{"formula": "MgGeN2 (110)", "sg": "I-42d", "case": "10.0 Å film", "xc": "rev-vdW-DF2", "conduction band minimum below the vacuum level [eV]": 3.68}
{"formula": "cubic diamond (C)", "case": "gallium at a substitutional site, 1 in 54", "xc": "r2SCAN meta-GGA", "remark": "doubtful", "⟨d⟩ from the doped site to its 4 NNs [Å]": 1.790, "lattice volume change on a per-atom basis [%]": 3.630}
{"formula": "MoVS4", "case": "neutral antisite vanadium on the molybdenum sublattice in a sheet, 36-atom cell", "xc": "PBEsol+DMFT", "largest screened d-shell local moment in the paramagnetic phase [Bohr magnetons]": 0.419, "largest equal-time local magnetic moment of any d shell [Bohr magnetons]": 1.799}
{"formula": "Ba2LaRuO6", "sg": "R-3", "case": "neutral La-on-Ba antisite, 30-atom cell, from the pure elements", "xc": "r2SCAN meta-GGA", "remark": "not the ground state", "ΔEf [eV]": -1.22}
{"formula": "ScMnGe", "sg": "Pnma", "xc": "r2SCAN meta-GGA", "remark": "not the ground state", "enthalpy of formation [eV atom⁻¹]": -0.68}
{"formula": "Ba3V2O8", "sg": "R-3m", "case": "Y substituting for V, 1 in 4", "xc": "DFT (PBEsol)", "computed maximum gap around the Fermi energy [eV]": 3.064, "computed HOMO-LUMO gap [eV]": 3.064, "measured": "undoped Ba3V2O8 (R-3m): band gap = 3.57 eV (powder, UV-vis diffuse reflectance)"}
{"formula": "CoPt5Ni4 (110)", "sg": "P4/mmm", "case": "3.8 Å film", "xc": "DFT (PBEsol)", "DOS near EF (about ±0.2 eV) [states/eV per atom]": 1.631, "spin polarization near the Fermi level [%]": -48.36, "maximum local spin moment [Bohr magnetons]": 2.068}
{"formula": "Fe2AsPSe2", "sg": "P2_1", "xc": "DFT (PBEsol)", "average electron effective mass [m₀]": 2.33}
{"formula": "Ti3Mo", "sg": "Imma", "case": "(110) surface, 9.0 Å film", "xc": "DFT (PBEsol)", "mean nearest-neighbour (NN) spacing [Å]": 2.599, "separation of the film's two opposite outermost atomic planes [Å]": 6.724, "closest atom–atom distance [Å]": 2.574}
{"formula": "V2NiPt3Si6", "sg": "Fmm2", "xc": "optPBE-vdW", "DOS near EF (about ±0.4 eV) [states/eV per atom]": 0.648, "spin polarization near the Fermi level [%]": 39.73, "maximum local spin moment [Bohr magnetons]": 0.676}
{"formula": "HoH2O2Cl (010)", "sg": "P2_1/m", "case": "5.4 Å film", "xc": "DFT (PBEsol)", "maximum local spin moment [Bohr magnetons]": 3.855}
{"formula": "BaRhPt2Ga4 (10-10)", "sg": "R-3m", "case": "6.1 Å film", "xc": "r2SCAN meta-GGA", "DOS near EF (about ±0.2 eV) [states/eV per atom]": 0.529}
{"formula": "SrNi2P2 (100)", "sg": "I4/mmm", "case": "15.6 Å film", "xc": "HSE06 hybrid DFT", "computed electronic band gap [eV]": 0.00, "measured": "bulk SrNi2P2 (phase not stated): band gap = 0 eV (a metal, no gap)"}
{"formula": "GeS2 (010)", "sg": "Fdd2", "case": "9.4 Å film", "xc": "vdW-DF3-opt2", "ionisation energy [eV]": 6.40}
{"formula": "Ag2In2Te3S", "sg": "C2", "xc": "r2SCAN meta-GGA", "volume [Å3/atom]": 31.4}
{"formula": "HfZr3Ta2N6", "sg": "Cm", "case": "neutral antisite zirconium on the tantalum sublattice (site 2 of 2), 36-atom cell", "xc": "HSE06 hybrid DFT", "DOS near EF (about ±0.4 eV) [states/eV per atom]": 0.264}